DFT results

With PBE, we obtain for PdNi3Ge2Si2 [Pm] an electronic DOS in a window of about ±0.2 eV centered on the Fermi energy of 0.299 states/eV per atom. With GFN1-xTB (tight binding), we obtain for tungsten molybdenum selenide (WMoSe4) [P-6m2] (biaxially strained by +2.4% in the (0001) plane) a theoretical bandgap energy of 0.71 eV. When Mo0.5W0.5Se2 (monolayer, P63/mmc) is measured, the optical gap is 1.63 eV (monolayer, 12 K, photoluminescence). Calculations on ZrPtSi [P42/mmc] with PBEsol yield an electronic DOS in a window of about ±0.4 eV centered on the Fermi energy of 0.637 states/eV per atom and a total energy with respect to the F-43m-ordered phase of 446.4 meV per atom. With HSE06@PBE, we obtain for the Ca-Mg-Bi compound CaMg2Bi2 [P-3m1] a theoretical direct band gap of 1.168 eV.